DFT results

Crystal & Symmetry & measured & Method & Remark & Volume per atom [Å³/atom] \\
\hline
MoMnAs & F-43m & - & DFT-r2SCAN & - & 15 \\
Sb2SnTeSe4 & P1 & - & SevenNet-l3i5+D3(BJ) (machine-learned potential) & - & 32 \\
Cu3Ag3O2 & P1 & - & DFT-PBEsol & - & 13 \\
CeNiSi4 & Cmcm & - & DFT-HSE06 & - & 16 \\
SrLaCo2O5 & P4/mmm & - & DFT-r2SCAN & - & 13 \\
SrPd2Al & P63/mmc & - & DFT-PBEsol & - & 21 \\
PbGeSi16C2 & Cm & - & DFT-PBEsol & doubtful: the cells may differ in a second way, such as a distortion that only some of them made, so their differences needn't come from the stated change & 19 \\
MgSc2Ge2 & P4/mbm & - & DFT-PBEsol & - & 19 \\
ScPdIn2 & C2/m & - & PET-MAD-S 1.6 (machine-learned potential) & - & 20 \\
Ti4Fe & I4/m & - & DFT-r2SCAN & - & 15 \\
Mg2Hg2PbGe3As8 & C2 & - & GAM & - & 28 \\
Cu2HgGeSSe3 & Cm & - & PET-MAD-S 1.6 (machine-learned potential) & - & 22 \\
Rb2SrSnTe4 & I-42m & - & DFT-r2SCAN & - & 40 \\
FeRuZn6 & Cmcm & - & PET-OMat-S (machine-learned potential) & not the ground state & 14 \\
Pd4AgAu2 & C2/c & - & DFT-r2SCAN & - & 16 \\
Pt3S3Te2Se & Cm & - & r²SCAN+D3(BJ) & - & 21 \\
Sc2AsSe & R-3m & - & DFT-HSE06 & - & 20 \\
LaLuO3 & C2/m & - & DFT-PBEsol & - & 14 \\
SrReF6 & Fm-3m & - & DFT-PBEsol & - & 21 \\
IrAsSe & P213 & - & DFT-HSE06 & - & 17 \\
GeSiO4 & Cmmm & - & DFT-r2SCAN & - & 9 \\
Ag2HgSnOTe3 & Cm & - & DFT-PBEsol & - & 27 \\
Ta2SnO6 & C2/c & Ta2SnO6 (Cc): volume = 12.85 Å³/atom (diffraction) & DFT-HSE06 & - & 13 \\
W2Mo4AlGa & Pmmm & - & DFT-r2SCAN & - & 15 \\